crystal	space group	case	expt.	functional	remark	result
zinc blende SiGe	F-43m	-	Si0.5Ge0.5 (diamond-type random alloy, Fd-3m): highest zone-centre phonon = 490 cm⁻¹ (film, 300 K, Raman scattering)	DFT-PBEsol	without LO-TO splitting	highest zone-center phonon 406 cm-1
Y$_{2}$Al$_{3}$BN$_{6}$	Cm	-	-	GLLB-SC	-	electron effective mass 0.49 m_e
Mo$_{2}$Se$_{3}$Te	Imm2	-	-	r2SCAN+rVV10	-	hole mass (harmonic mean over directions) 1.091 m_e
MoZrS$_{4}$	P-6m2	-	-	DFT-PBE	doubtful	density of states within about 0.2 eV of the Fermi level 0.164 states/eV per atom
Zn3S2Se	Cc	-	-	PET-OMat-S (machine-learned potential)	-	volume 21.3 Å³/atom
V$_{2}$GeSn	P3m1	-	-	WC	-	computed band gap 0.00 eV
ilmenite-type MnNiO$_{3}$	-	+1.6% biaxial strain in the (0001) plane, other dimensions held	unstrained MnNiO3 (R-3): ordered moment = 2.2 μB (for Mn, neutron diffraction)	PBEsol+U	-	largest spin moment on one atom 2.980 μB
α-LaC$_{2}$	-	-	-	DFT-PBEsol	-	density of states within about 0.2 eV of the Fermi level 0.326 states/eV per atom; mean Fermi velocity 7.481 10⁵ m/s
Mo$_{2}$Se$_{3}$S	-	two-dimensional crystal	-	DFT-PBE	-	computed band gap 1.60 eV
ZnTa2O6	P42/mnm	-	ZnTa2O6 (Pbcn): band gap = 4.36 eV	DFT-PBEsol	-	computed band gap 2.86 eV
GeSi$_{5}$N$_{8}$	R-3m	-2% biaxial strain in the (0001) plane	-	DFT-PBEsol	-	static dielectric constant 12.6
Mg$_{2}$GeO$_{4}$	P-3m1	+1% biaxial strain in the (0001) plane	unstrained Mg2GeO4 (Fd-3m): volume = 10.01 Å³/atom (diffraction)	DFT-PBE	-	volume 11.6 Å³/atom
bct Sn	I4/mmm	-	Sn (I41/amd): Poisson's ratio = 0.36, longitudinal speed of sound = 3.32 km/s (293 K, isotropic solid), transverse speed of sound = 1.67 km/s (298 K)	rVV10	-	elastic constant C13 40.29 GPa; elastic constant C33 60.93 GPa; elastic constant C44 10.00 GPa; Poisson's ratio (Hill average) 0.400; longitudinal speed of sound in a polycrystal 2.845 km/s; transverse speed of sound in a polycrystal 1.164 km/s
KSnS$_{2}$	R-3m	+3% uniaxial strain along [0001]	unstrained KSnS2 (R-3m): volume = 24.89 Å³/atom (diffraction)	PET-OMat-S (machine-learned potential)	-	volume 26.4 Å³/atom
MnFe$_{3}$Ni$_{4}$	P2/m	+1.5% biaxial strain in the (001) plane	-	DFT-PBEsol	-	magnetic moment 1.54 μB/atom
Mn$_{2}$SSe	R-3m	spins alternating (0001) planes	-	DFT-PBE	-	volume 18.1 Å³/atom
R8 Si	R-3	-	Si (Fd-3m): shear modulus = 64.1 GPa, Young's modulus = 169 GPa (single crystal, bulk crystal), Poisson's ratio = 0.23 (polycrystal), Vickers hardness = 11.7 GPa (175 g load), longitudinal speed of sound = 8.95 km/s (298 K, isotropic average from elastic moduli), transverse speed of sound = 5.84 km/s (approximate, anisotropic)	DFT (LDA)	doubtful	shear modulus (Hill average) 62.12 GPa; Young's modulus (Hill average) 149.9 GPa; Poisson's ratio (Hill average) 0.207; Vickers hardness (empirical estimate) 9.380 GPa; longitudinal speed of sound in a polycrystal 7.989 km/s; transverse speed of sound in a polycrystal 4.858 km/s
Mn$_{3}$Co$_{3}$Sn$_{2}$	P-4m2	-2.4% biaxial strain in the (001) plane, other dimensions held	-	rSCAN	-	magnetic moment 1.78 μB/atom
LaLuO$_{3}$	P3m1	-0.75% biaxial strain in the (0001) plane	-	PW91	-	volume 14.8 Å³/atom
PbZrO$_{3}$	Amm2	-1.6% biaxial strain in the (001) plane	-	DFT-r2SCAN	-	electron effective mass 0.36 m_e
ZrS2	-	sheet, +4.8% uniaxial strain in its plane, at right angles to a shortest lattice vector, other dimensions held	-	DFT-PBEsol	-	ionization potential 6.39 eV
HfZr$_{3}$Se$_{8}$	P-42m	-	-	SevenNet-0+D3(BJ) (machine-learned potential)	-	volume 23.1 Å³/atom
NaLi$_{2}$CuTiSe$_{4}$	P-42m	-	-	DFT-PBE	-	electron effective mass 1.21 m_e
Ge$_{2}$SeTe	-	two-dimensional crystal, -1% uniaxial strain in its plane, at right angles to a shortest lattice vector	-	PBE0@PBE	-	electron affinity 3.10 eV